Simulation summary

crystal; space group; case; experimental value; method; result
InAuAs2; C2/m; (001) biaxial strain, ε∥ = +1.6%, ε⊥ = 0; -; DFT-PBEsol; theoretical band gap 0.00 eV
Ag2Cu3CoSn2; Pm; at 2 gigapascals; -; DFT-r2SCAN; density of states within about 0.2 eV of the Fermi level 0.477 states/eV per atom
C10H4F3NO2S; P21/c; at 8 gigapascals; -; r2SCAN+D3(BJ); "longest distance from F to its first shell of neighbours 1.349 Å; change in volume -22.16 %"
zincblende cadmium selenide; -; (110)-plane biaxial strain: +0.8%; unstrained CdSe (zincblende, F-43m): band gap = 1.7 eV (300 K); GW (G0W0@HSE06); theoretical smallest direct gap 1.771 eV
Fe5Co2Pt; R3m; -; -; EAM (force field); volume 11.5 Å³ per atom
CsMnSb; P4/nmm; keeping the RbMnSb lattice; unstrained CsMnSb (P4/nmm): ordered moment = 4.31 μB (for Mn, at 10 K, by neutron diffraction); DD-r2SCANH; "theoretical smallest direct gap 1.292 eV; largest spin moment on one atom 4.205 μB"
SrPb2Te3; P-3m1; -; -; DD-RSH-CAM; theoretical band gap 1.60 eV
Nb6NiAu; Pm-3; -; -; SG4; bulk modulus 199 GPa